First-principles data

- TiZrHfTe5S in P1: optB86b-vdW (remark: doubtful: it includes the strain energy of another functional's geometry) formation enthalpy -0.93 eV/atom
- zinc-blende CoN, at 3 GPa: rSCAN V/N 9.3 A^3/atom
- HgIn4As4Se in R3m: SevenNet-l3i5+D3(BJ) (machine-learned potential) bulk modulus 52 GPa
- WNbTi2N2 in P4mm: PBEsol+DMFT long-time d-shell moment in the paramagnet (maximum over sites) 0.204 μB, largest instantaneous d-shell magnetic moment 1.643 μB, effective mass enhancement 1.177
- ordered Sn0.125Si0.875 in Pmm2: MS2 calculated minimum direct band gap 0.776 eV
- SrCuSeF in P4/nmm, +1% uniaxial strain along [110]: DFT-HSE06 calculated bandgap energy 2.40 eV; vs observed: SrCuSeF (P4/nmm): optical gap 2.8 eV (at an unstated temperature, by optical transmission, on a film)
- ordered Zn2PbSe2Te0.5S0.5 in Cm, on the lattice of Zn4Hg2Se4TeS: DFT-r2SCAN wavenumber of the lowest-lying optical phonon at the Brillouin zone centre (negative if imaginary) 19.91 1/cm
- InHgCuTe2S in P1: MACE-MPA-0 (machine-learned potential) formation enthalpy -0.28 eV/atom
- InNaCs2Br4 in P2/m: rev-vdW-DF2 average electron effective mass 0.63 m_e
- CuRh2Ti in P4/mmm: WC calculated bandgap energy 0.00 eV
- TlSr2IO6 in R3: MS-PBEl calculated minimum direct band gap 2.712 eV
- Sn3HfS5Se3 in R3m: optB88-vdW calculated minimum direct band gap 0.299 eV
- Cu2HgSiSTe2Se in Cm, +2.4% shear strain between [001] and [010]: r2SCAN+D4 strain energy Es 1.169 meV/atom, shear stress 0.648 GPa
- Hf2PdN in P63/mmc: PBEsol+DMFT long-time d-shell moment in the paramagnet (maximum over sites) 0.026 μB, largest instantaneous d-shell magnetic moment 0.801 μB, effective mass enhancement 1.008
- ordered In0.4Al0.6N in I-4m2, on the lattice of In2Ga3N5: DFT-r2SCAN wavenumber of the lowest-lying optical phonon at the Brillouin zone centre (negative if imaginary) 92.90 1/cm
- Ag2CdSnTe4 in I-42m: r2SCAN+SOC formation enthalpy -0.26 eV/atom